First-principles data

[LDA] orthorhombic CoAgSnSb in Pmn2_1: net magnetization = 0.03 μB per atom
[PBEsol] wolframite-type NiWO4, biaxial ε∥ = -1%, (100) plane: net magnetization = 0.33 μB per atom
[PBEsol] rhombohedral GaSnAs2 in R-3m, at a pressure of 7.5 GPa: DOS near EF (about ±0.2 eV) = 0.366 states/eV per atom
[PET-MAD-S 1.6 (machine-learned potential)] tetragonal Ni2SO in P4/mmm (remark: without LO-TO splitting): highest optical phonon frequency at Γ = 395 1/cm
[PET-OMat-S (machine-learned potential)] cubic In4PN3 in P-43m (remark: without LO-TO splitting): highest optical phonon frequency at Γ = 465 1/cm
[PBE+D4] hexagonal InGaSe2 in P6_3mc: conduction-band effective mass = 0.08 mₑ
[PBE] hexagonal GeO2 (remark: doubtful): average distance from each atom to its closest neighbor = 1.766 Å
[PBE] tetragonal GeSc2Se2Te2 in I-4m2, ε_[100] = +1.5%, uniaxial: strain energy = 1.901 meV/atom, longitudinal stress in uniaxial tension (+) or compression (−) = 1.652 GPa
[PBEsol] tetragonal CrTi3MoN5 in I4mm, using the CrTi3ZrN5 cell parameters: DOS near EF (about ±0.2 eV) = 0.460 states/eV per atom, spin polarization near the Fermi level = -5.67 %, largest atomic spin magnetic moment = 2.015 Bohr magnetons
[PBEsol] trigonal WSiC2 in P3m1, P3m1 chemical order, 38% hetero-pairs: formation energy per atom = 0.25 eV atom⁻¹
[PBEsol] rhombohedral GeSi3C3Sn in R3m, uniaxial strain ∥ [1-100]: +1%, transverse dimensions constant: average distance from each atom to its closest neighbor = 1.985 Å, shortest Sn–neighbor distance in the first coordination shell = 2.107 Å, distance from Sn to its farthest first-shell neighbor = 2.232 Å
[LDA] trigonal Sn2Ge5Si in P3m1 (remark: doubtful: it includes the strain energy of another functional's geometry): formation energy per atom = 0.08 eV atom⁻¹
[PBEsol] ZrSeTe, sheet: length of lattice vector a = 3.812 Å, average distance from each atom to its closest neighbor = 2.739 Å, thickness d from the bottommost to the topmost atom = 3.381 Å
[LDA] tetragonal Pb3S2Te in I4/mmm, ε_[001] = -0.5%, uniaxial: length of lattice vector a = 4.283 Å, lattice parameter c = 17.93 Å, mass per unit volume = 8.210 g/cc, average distance from each atom to its closest neighbor = 2.906 Å, shortest Pb–neighbor distance in the first coordination shell = 2.858 Å, distance from Pb to its farthest first-shell neighbor = 3.134 Å
[MACE-MPA-0 (machine-learned potential)] tetragonal CaTi2Pb2 in P4/nmm (remark: doubtful: it relaxed to a cell whose proportions differ from the given one's by over 8%): c44 = 20.98 GPa
[PBEsol] orthorhombic Mg3SSe2 in Imm2: B0 = 51 GPa
[PBE+D3(BJ)] trigonal W2S3Se in P-3m1, P-3m1 chemical order, 5% hetero-pairs: relative energy vs. P3m1 ordering = 1.090 meV/atom
[MACE-MPA-0 (machine-learned potential)] trigonal Li2CaSiO4 in P3_121: B0 = 81 GPa
[PBE+U] orthorhombic CrMnO4 in Cmcm: net magnetization = 0.83 μB per atom [expt.: Mn0.5Cr0.5O2 (alloy, orthorhombically distorted rutile, CaCl2 type, Pnnm): saturation moment per atom = 0.107 μB]
[PBEsol] monoclinic Ru2GeSi in P2_1/m: DOS near EF (about ±0.2 eV) = 0.694 states/eV per atom
[PBE] B27 TiSi, at a pressure of 5 GPa: length of lattice vector a = 6.450 Å, b lattice parameter = 3.612 Å, lattice parameter c = 4.958 Å, mass per unit volume = 4.367 g/cc, average distance from each atom to its closest neighbor = 2.462 Å, shortest Si–neighbor distance in the first coordination shell = 2.383 Å [expt.: TiSi (Pnma): a = 6.55, b = 3.64, c = 4.99 Å (published cell of synthetic TiSi, on the paper's own axes); TiSi (orthorhombic, Pnma) at ambient pressure: density = 4.32 g/cm³ (theoretical density)]
[r2SCAN] ilmenite-type ZnSnO3 in R-3: volume per atom = 11.4 Å³ per atom
[MEAM (force field)] monoclinic NiCu4 in C2/m, biaxial ε∥ = -1%, (100) plane: volume per atom = 11.5 Å³ per atom
[PBEsol] hexagonal ReB2: DOS near EF (about ±0.2 eV) = 0.211 states/eV per atom, Drude plasma energy ħω_p averaged over directions = 6.109 eV, intraband plasma frequency ωp (E ∥ ab) = 4.545 eV, Drude ħω_p (c-axis component) = 8.404 eV, direction-averaged resistivity scaling figure of merit (ρ0λ) = 10.86 10⁻¹⁶ Ω m², in-plane ρλ product = 17.32 10⁻¹⁶ Ω m²